Formula  Symmetry  Functional  Bulk modulus [GPa]  measured
scandium yttrium aluminum nitride (Sc2YAlN4)  C2/m, #12  PET-OMat-S (machine-learned potential)  183  -
TiSeTe  P3m1, #156  PBE+D3(BJ)  39  -
scandium titanium nitride (Sc3TiN4)  Pm-3m, #221  DFT-LDA  250  -
tantalum phosphide (TaP)  I4_1md, #109  DFT (PBE)  205  bulk modulus 225 GPa (synchrotron XRD in a diamond anvil cell)